Calculated properties

formula  symmetry  case  functional  average volume per atom [Å³ per atom]  measured
Mg4SnO5  I4/m, tetragonal  -  r2SCAN+rVV10  13.1  -
LaCu2Au4  Pnma, orthorhombic  -  r²SCAN  18.3  -
Ba4CuN3  P2/c, monoclinic  -  r²SCAN  24.1  -
Mn2AlC  P63/mmc, hexagonal  -  r²SCAN  11.3  -
Mg3FeInN4  Cc, monoclinic  -  r²SCAN  13.0  -
MgAl2Se4  Pm, monoclinic  -  r2SCAN+rVV10  25.2  -
In3C2F  I4/mmm, tetragonal  -  r²SCAN  20.1  -
MnHfO3  R-3, rhombohedral  -  r²SCAN  12.1  -
W2Fe8Si5  P42/mnm, tetragonal  -  r²SCAN  12.1  -
Cu2Sn3SiN4  P21  -  r2SCAN+rVV10  18.1  -
InGaO2  Amm2  -  r²SCAN  14.8  -
NiRh2Sb3  P21/m  no spin  r2SCAN+rVV10  18.0  -
LaSn3Si3  P-3  -  r²SCAN  24.5  -
InSn2As  R3m, rhombohedral  -  r2SCAN+rVV10  31.6  -
Mg5O3  P-3m1  -  r²SCAN  12.3  -
NaCdBi  F-43m, cubic  -  r2SCAN+rVV10  29.3  -
aeschynite-type DyCrWO6  -  -  r2SCAN+U  11.4  -
ZnFe2GeN4  Pc, monoclinic  -  r²SCAN  11.4  -
RhZn3Sb3  Pm  no spin  r2SCAN+rVV10  20.9  -
Mg3WP4  C2/c  -  r2SCAN+rVV10  17.5  -
CoPd3Ge4  Pm, monoclinic  -  r²SCAN  15.3  -
silver selenite  P-3, trigonal  -  r2SCAN+rVV10  14.4  Ag2SeO3 (P21/c): volume = 14.53 Å³/atom (diffraction)
Pt2TiGe  Imm2, orthorhombic  without spin polarization  r²SCAN  16.9  -
Ti3Ni4As4  Pm  -  r2SCAN+rVV10  14.3  -